Calculated properties

PBEsol run on WGeSi in #107, (100) facet, 6.5 Å thick layer finished: specific surface energy = 2.6 J/m2
r2SCAN run on MnRh2O4 in Fd-3m, neutral Rh-on-Mn antisite, 28-atom cell finished: avg. 1NN radial relaxation around the defect (+ outward, − inward) = 0.058 Å, displacement d_max of the most displaced host atom = 0.059 Å
PBEsol run on Lu2CdS4 in #141 finished: lattice parameter along the a axis = 7.747 Å, c = 10.95 Å
revPBE run on Ge2STe in #8, (010) facet, 10.1 Å thick layer (remark: doubtful: it includes the strain energy of another functional's geometry) finished: specific surface energy = 0.3 J/m2
PBEsol run on ZrTiSi2 in #26, (010) facet, 5.1 Å thick layer finished: density of states within about 0.2 eV of the Fermi energy = 1.182 states/eV per atom
r2SCAN run on tetragonal LaVO4, (100) facet, 7.5 Å thick layer (remark: doubtful: it includes the strain energy of another functional's geometry) finished: specific surface energy = 0.5 J/m2
HSE06 run on ZrSnS4 in #10, ultrathin sheet, number of layers: 3 finished: calculated Eg (direct) = 1.779 eV
LDA run on InNa3O2 in #47, Zn at the In position (Zn_{In}), sublattice concentration 1/4 (remark: doubtful: it includes the strain energy of another functional's geometry) finished: substitutional energy = -0.7 eV
PET-OMat-S (machine-learned potential) run on CoNiCu2Al6 in #156 finished: bulk modulus K = 119 GPa
LDA run on alpha-PbO in P4/nmm, sheet, 3 layers finished: ionization energy = 4.5 eV
rev-vdW-DF2 run on W2S3Se in #8, ultrathin sheet, 1-layer finished: ionization energy = 5.5 eV
PBEsol run on L10 CoPt, (110) facet, 7.5 Å thick layer finished: vacuum work function = 5.2 eV
PBEsol run on Cs2Ga2Cl3F3 in #160 finished: calculated Eg = 3.0 eV
PBE+D3 run on AgAuIn2O4 in P-6m2, (11-20) surface, 8.2 Å film finished: density of states within about 0.2 eV of the Fermi energy = 0.092 states/eV per atom
MACE-MPA-0 (machine-learned potential) run on A15 Mo3Si in Pm-3n finished: volume = 15 Å3/atom [expt.: volume 14.61 Å³/atom (diffraction)]
PW91 run on HfZrN2 in C2/m, (010) surface, 8.1 Å film (remark: doubtful: it includes the strain energy of another functional's geometry) finished: specific surface energy = 2.8 J/m2
r2SCAN run on ZrTi7N4 in #38, neutral Ti-site vacancy (V_{Ti}) (site 3 of 4), 24-atom simulation cell finished: density of states within about 0.4 eV of the Fermi energy = 0.572 states/eV per atom
HSE06 run on rutile (TiO2), neutral O-site vacancy (V_{O}), 48-atom supercell at -1% (001) epitaxial strain finished: calculated largest gap near EF = 2.636 eV, calculated gap between the highest occupied and lowest unoccupied levels = 0.000 eV, total spin magnetic moment of the cell = 2 Bohr magnetons, maximum spin magnetic moment on a single atom = 0.277 Bohr magnetons [expt.: undoped TiO2 (rutile, P42/mnm): band gap 3.0 eV (direct)]
PBEsol run on Y3ScGaInN6 in #8 finished: volume = 13 Å3/atom
HSE06 run on MgMnO3 in R-3, neutral Li interstitial, 40-atom cell finished: total spin magnetic moment of the cell = 1 Bohr magnetons
PBEsol run on GeSiO4 in #4, neutral native O interstitial (O_{i}), 24-atom supercell, referenced to the pure elements finished: defect formation enthalpy ΔHf = 1.7 eV
r2SCAN run on YScN2 in C2/m, Ti substituting for Y, 25% Ti finished: calculated largest gap near EF = 0.362 eV, calculated gap between the highest occupied and lowest unoccupied levels = 0.000 eV
PBEsol run on Ca4In2N in #141, neutral In-site vacancy (V_{In}), 28-atom simulation cell finished: avg. 1NN radial relaxation around the defect (+ outward, − inward) = 0.039 Å, displacement d_max of the most displaced host atom = 0.117 Å
LDA run on Na4TlCl4Br in R-3m, neutral Cl vacancy (next to 6 Na), 30-atom cell (remark: doubtful: the moment doesn't fit the electron count, so bands are partly filled on this k-mesh) finished: total spin magnetic moment of the cell = 0.556 Bohr magnetons, maximum spin magnetic moment on a single atom = 0.165 Bohr magnetons